Computed values

HSE06 gives F6 K4 Mg1 (R-3c) a computed least direct gap of 8.47 eV.

HSE06 predicts that BaZn(CO3)F2 (P63/m) has a computed least direct gap of 7.21 eV and a computed band gap with spin-orbit coupling of 7.15 eV.

HSE06 gives As1 Bi1 Se3 (R3m) a computed least direct gap of 0.82 eV and a computed band gap with spin-orbit coupling of 0.52 eV.

HSE06 gives chalcopyrite AgAlSe2 (I-42d) a computed least direct gap of 2.34 eV and a computed band gap with spin-orbit coupling of 2.29 eV. In the lab, AgAlSe2 (I-42d) shows a band gap of 2.55 eV (chalcopyrite) and a band gap of 2.5 eV.

HSE06 gives Dy1 K1 O2 (R-3m) (remark: 4f levels left out) a computed least direct gap of 5.72 eV.

r2SCAN gives beta-TaON a computed least direct gap of 2.59 eV. Experiment gives it a smallest direct gap of 2.67 eV (powder, optical).

HSE06 predicts that F5 Sr2 (R-3m) has a computed least direct gap of 3.54 eV.

r²SCAN+U predicts that Cr1 Mg1 O4 (Cmcm) has a computed least direct gap of 2.76 eV.